r2SCAN+U run on orthorhombic CaMn4O8 in Pmmn finished: volume = 12.6 Å³/atom
r2SCAN+U+rVV10 run on orthorhombic CrAsO4 in Cmmm finished: density = 5.59 g/cm³, energy above competing phases = 19 meV/atom
DFT (r2SCAN) run on monoclinic Cs4AsI in P21/m finished: volume = 51.8 Å³/atom
r2SCAN+U run on triclinic KFeSi2O6 in P1 finished: density = 2.53 g/cm³; vs experiment: KFeSi2O6 (Fe-leucite (tetragonal), I41/a): density = 2.695 g/cm³ (298 K)
DFT (r2SCAN) run on cubic Sc3SiN in Pm-3m finished: formation energy = -1.23 eV/atom
DFT (r2SCAN) run on monoclinic KGeOsO5 in C2/c finished: density = 6.01 g/cm³, cohesive energy = 4.90 eV/atom
DFT (r2SCAN) run on rhombohedral YFeCoH6 in R3m finished: volume = 7.9 Å³/atom
DFT (PBE) run on tetragonal YCr4Al8 in I4/mmm finished: density = 4.13 g/cm³, energy above competing phases = 3 meV/atom, cohesive energy = 3.94 eV/atom, states at Fermi level = 0.48 per eV per atom
DFT (PBE) run on tetragonal CrHS2 in I41md finished: formation energy = -0.46 eV/atom
DFT (r2SCAN) run on monoclinic ordered LuTa0.5Nb0.5O4 in P2 finished: electronic permittivity by r2SCAN = 4.56
r2SCAN+U run on tetragonal spinel CaMn2O4 finished: volume = 12.4 Å³/atom; vs experiment: CaMn2O4 (Pbcm): volume = 10.89 Å³/atom (293 K, diffraction)
r2SCAN, harmonic run on trigonal Ba3PbHf2O9 in P-3m1 finished: lowest optical phonon at Γ (negative if imaginary) by r2SCAN = 86 cm⁻¹, highest phonon at Γ without the LO shift by r2SCAN = 786 cm⁻¹, lowest phonon among the waves that double the cell (negative if imaginary) by r2SCAN = -48 cm⁻¹, most imaginary phonon (negative, or 0 if there is none) by r2SCAN = -48 cm⁻¹, top of the phonon spectrum by r2SCAN = 787 cm⁻¹
DFT (r2SCAN) run on SrReO3 in Pnma finished: lead of the best altermagnetic order over the best other = 169.1 meV per magnetic atom, mean altermagnetic splitting = 0.007 eV, largest altermagnetic splitting = 0.08 eV
r2SCAN+rVV10 run on cubic LaRhSe in P213 finished: formation energy = -1.28 eV/atom
DFT (r2SCAN) run on trigonal SrBe2CrN4 in P31c finished: volume = 12.0 Å³/atom
r2SCAN+U run on cubic Fr2CdNiF6 in Fm-3m finished: density = 7.28 g/cm³, energy above competing phases = 36 meV/atom
DFT (r2SCAN) run on hexagonal TiNi3 in P63/mmc finished: volume = 11.4 Å³/atom
hybrid DFT (HSE06) run on orthorhombic SrZn2OS2 in Imm2 finished: formation energy = -1.62 eV/atom
DFT (r2SCAN) run on monoclinic CaVSi2O6 in C2/c finished: volume = 11.2 Å³/atom
DFT (r2SCAN) run on Sc2Al in P-62m (remark: the magnetic order is undecided) finished: largest atomic moment = 0.30 μB, magnetisation = 0.19 T, size of the spin polarisation at Fermi level = 8 %, lead of parallel spins over the best other order = 2 meV per magnetic atom
DFT (r2SCAN) run on tetragonal BaCoAl4Si2 in P4/mmm finished: formation energy = -0.34 eV/atom
DFT (PBE) run on monoclinic NaNiTiCl7 in C2/m finished: theoretical least direct gap = 0.71 eV
DFT (r2SCAN) run on hexagonal Ba2Mn2Sb2O in P63/mmc finished: formation energy = -1.39 eV/atom
DFT (r2SCAN) run on VNiGa in F-43m finished: formation energy = -0.25 eV/atom
r2SCAN+rVV10 run on LaHTe in P-6m2 finished: density = 6.50 g/cm³, energy above competing phases = -109 meV/atom, cohesive energy = 4.53 eV/atom
DFT (r2SCAN) run on cubic CsICl2 in Pa-3 finished: formation energy = -1.31 eV/atom; vs experiment: CsICl2 (R-3m): formation enthalpy = -511 kJ/mol (powder, reaction calorimetry with aqueous silver nitrate)
DFT (r2SCAN) run on orthorhombic ordered Ta0.5Nb1.5FeB2 in Amm2 finished: net magnetic moment = 0.00 μB/atom
r2SCAN+D4 run on monoclinic CH2P2Cl4 in C2 finished: formation energy = -0.52 eV/atom
DFT (r2SCAN) run on monoclinic Ag2ZrF8 in C2/m finished: density = 3.97 g/cm³, cohesive energy = 4.17 eV/atom
hybrid DFT (HSE06) run on KTaCl6 in P312 finished: theoretical band gap = 4.17 eV
AFQMC on cohesion (with the RPA's size correction) run on orthorhombic ordered Sr0.75Ca0.25O in Cmmm finished: cohesive energy by AFQMC = 5.27 eV per atom, share of the cohesive energy that comes from correlation = 36 %
PBEsol+DMFT at 600 K with a fixed double counting run on orthorhombic Co3Ni in Pnma, double counting: fixed, kelvin: 600 finished: magnetic ions' share of the states at the poorer edge of the gap by DMFT, taken as 0 if there is no gap or a wide band sets it = 0.0 %